Calculated properties

compound & space group & method & net moment [μB/atom] & observed \\
\hline
SrIn2NpCl8 & P2/m, monoclinic & r2SCAN+rVV10 & 0.26 & - \\
iron(II) molybdate & P2/c, monoclinic & r2SCAN+U & 0.00 & - \\
MgTi5O10 & P21/m & r2SCAN+U & 0.00 & - \\
alpha-NiMoO4 & C2/m & r2SCAN+U & 0.33 & - \\
copper(II) selenite & C2/m, monoclinic & r2SCAN+rVV10 & 0.00 & CuSeO3 (Pnma): saturation moment per atom 0.14 μB (powder, magnetometry) \\
Ti3SBr7 & P3m1, trigonal & r2SCAN+U+rVV10 & 0.27 & - \\
Cr2Se2IBr & Pmm2, orthorhombic & r2SCAN+rVV10 & 1.00 & - \\
tetragonal Sr2CoOsO6 & - & r²SCAN & 0.00 & - \\
SrCaNi3 & P3m1, trigonal & r2SCAN+rVV10 & 0.12 & - \\
KHg2RuBr8 & P-1, triclinic & r2SCAN+rVV10 & 0.08 & - \\
CrGeSe3 & R-3, rhombohedral & r2SCAN+rVV10 & 0.60 & - \\
CaCu2O3 & Pmmn, orthorhombic & r²SCAN & 0.00 & - \\